crystal  space group  case  experimental value  theory  remark  result
Sc2Pd2Ag  P4/mbm  neutral Sc-on-Ag antisite, 30-atom cell, from the pure elements  -  r2SCAN  -  defect formation energy -0.4 eV
Hf$_2$NbS$_3$Te$_3$  No. 156  neutral missing hafnium atom (next to 6 S), 36-atom simulation cell, with respect to the elemental phases  -  r2SCAN+D3(BJ)  -  defect formation energy 8.9 eV
RuPS  No. 14  (001)-oriented surface, 5.4 Å thick layer  -  HISS  -  computed smallest direct gap 1.006 eV
ZrNiCuSi$_2$  No. 119  (100)-oriented surface, 5.6 Å thick layer  -  HSE06  -  work function 4.6 eV
Zr$_4$PtGa  No. 97  (100)-oriented surface, 13.3 Å thick layer  -  r2SCAN+SOC  -  density of states within about 0.2 eV of the Fermi level 1.038 states/eV per atom
ZnN$_6$  No. 5  neutral missing nitrogen atom (site 8 of 8), supercell size: 42 atoms  -  HISS  -  computed widest gap near the Fermi level 3.291 eV; computed gap between filled and empty levels 3.291 eV; net spin moment of the cell 1 μB; largest spin moment on one atom 0.220 μB
MgYSn$_2$  No. 123  neutral missing magnesium atom, 32-atom simulation cell, with respect to the elemental phases  -  r2SCAN+SOC  -  defect formation energy 0.5 eV
HfSnPtSe$_6$  No. 146  sheet, thickness 1 layer  -  rVV10  -  electron affinity 5.1 eV
VCr$_3$  No. 123  manganese incorporated on the vanadium sublattice, 1 out of 8  -  r2SCAN  -  density of states within about 0.4 eV of the Fermi level 0.573 states/eV per atom
Ba$_2$HfSe$_4$  No. 11  neutral missing hafnium atom, supercell size: 28 atoms  -  ωB97X  -  computed widest gap near the Fermi level 6.901 eV; computed gap between filled and empty levels 6.901 eV
SrCu$_2$SiS$_4$  No. 121  (100)-oriented surface, 15.3 Å thick layer  bulk SrCu2SiS4 (trigonal): band gap = 3.04 eV  PBEsol  -  computed band gap 1.4 eV
In2GaAl3As6  P3m1  B substituting for In (site 2 of 2), 1 in 8  -  r2SCAN  -  substitution energy 1.6 eV
K3NiO2  P41212  neutral K vacancy (4-fold site), 24-atom cell, from the pure elements  -  r2SCAN+rVV10  doubtful: it includes the strain energy of another functional's geometry  defect formation energy 1.0 eV
FePt  No. 12  -  FePt (chemically ordered): ordered moment = 2.8 μB (for Fe, neutron diffraction)  rev-vdW-DF2  -  density of states within about 0.2 eV of the Fermi level 0.830 states/eV per atom; mean Fermi velocity 3.350 10⁵ m/s; spin polarisation near the Fermi level -39.45 %; largest spin moment on one atom 2.806 μB
Ni$_3$In  No. 139  (100)-oriented surface, 3.8 Å thick layer  -  r2SCAN  doubtful: it includes the strain energy of another functional's geometry  surface energy 1.6 J/m2
Ca$_4$PbGeO$_8$  No. 65  -  -  r2SCAN+rVV10  doubtful: it includes the strain energy of another functional's geometry  energy of mixing from Ca2GeO4 and Ca2PbO4 in the I4/mmm structure 13.22 meV/atom
Cd$_3$Zn$_3$SSe$_5$  No. 1  neutral missing selenium atom (site 2 of 5), 24-atom simulation cell, with respect to the elemental phases  -  WC  doubtful: it includes the strain energy of another functional's geometry  defect formation energy 3.2 eV
SrWO4  Cmc21  (110) surface, 7.5 Å film  -  PBEsol  -  surface energy 0.6 J/m2
NpN  Fm-3m  (001) surface, 9.6 Å film  -  r2SCAN  -  density of states within about 0.2 eV of the Fermi level 1.286 states/eV per atom; spin polarisation near the Fermi level 70.80 %; largest spin moment on one atom 3.531 μB
zincblende CdS  -  carbon incorporated on the sulfur sublattice, 1 out of 16  -  OFR2  -  net spin moment of the cell 1.999 μB; largest spin moment on one atom 0.674 μB
Pt$_3$Au  No. 221  cobalt incorporated on the gold sublattice, 1 out of 8  -  MACE-MPA-0 (machine-learned potential)  -  substitution energy -0.6 eV
NiAgCu$_2$  No. 166  (11$\bar{2}$0)-oriented surface, 7.9 Å thick layer  -  LDA  -  net moment 0.1 μB/atom
In$_6$As$_5$P  No. 157  -  -  r2SCAN+D3(BJ)  doubtful: it includes the strain energy of another functional's geometry  energy of mixing from InP and InAs in the P63mc structure 1.518 meV/atom
Ba2RhNi2  R-3m  (10-10) surface, 3.7 Å film  -  PBEsol+SOC  -  largest orbital moment on one atom, in size 0.020 μB
Hf5Fe4Ga  P4/mmm  -  -  r2SCAN  -  density of states within about 0.2 eV of the Fermi level 0.553 states/eV per atom; largest spin moment on one atom 1.336 μB
Ca$_3$Y  No. 129  (110)-oriented surface, 8.0 Å thick layer  -  HISS  -  computed band gap 0.0 eV
AsO  No. 2  -  -  HSE06+D3(BJ)  -  volume 15 Å³/atom
V$_6$RuCo  No. 200  iridium incorporated on the cobalt sublattice, 1 out of 4  -  MS-PBEl  -  density of states within about 0.4 eV of the Fermi level 0.820 states/eV per atom
SnZrS$_2$Se$_2$  No. 2  -  -  rev-vdW-DF2  -  density of states within about 0.4 eV of the Fermi level 0.232 states/eV per atom
WO2Cl2  Cc  -  band gap = 2.8 eV (UV-vis diffuse reflectance)  HSE06  -  computed smallest direct gap 3.217 eV
NbTeBr$_3$  No. 13  selenium incorporated on the tellurium sublattice, 1 out of 8  -  MACE-MPA-0+D3(BJ) (machine-learned potential)  -  substitution energy -0.5 eV
NiPd$_3$Cu$_2$Sn$_2$  No. 47  -  -  HSE06  -  energy of formation -0.4 eV/atom